First-principles data

Crystal & Symmetry & Case & Functional & Remark & Result & experiment \\
\hline
monoclinic ordered MgTe0.5Se2.5 & C2/c & - & mTASK & doubtful: the gap is so narrow that the bands may be crossed or inverted & computed smallest direct gap 0.234 eV & - \\
tetragonal Hg2Mg2Sr & I4/mmm & (100) biaxial strain, ε_∥ = +2.4%, ε_⊥ = 0 & DFT-HSE06 & - & computed band gap 0.0 eV & - \\
C6H14N2 & P21/c & +1.5% biaxial strain in the (001) plane & HSE06+D3 & - & volume 8 Å³/atom & unstrained C6H14N2 (P21/c): volume 8.56 Å³/atom (170 K, diffraction) \\
SnC8Si3 & P3m1 & - & DFT (LDA) & - & computed band gap 0.0 eV & - \\
cubic Be3HgS4 & P-43m & - & SevenNet-0 (machine-learned potential) & - & lowest optical phonon at the zone centre (negative if imaginary) 79.43 cm⁻¹ & - \\
tetragonal MgMn2Rh3 & P4/mmm & - & PET-OMat-S (machine-learned potential) & - & bulk modulus 142 GPa & - \\
Ca2Pd4AgSb3 & P-4m2 & - & PET-OMat-S (machine-learned potential) & - & formation energy -0.7 eV/atom & - \\
trigonal AuGa3Sc2 & P3m1 & +3.6% shear deformation between [0001] and [11-20] & WC & - & density of states within about 0.2 eV of the Fermi level 0.262 states/eV per atom & - \\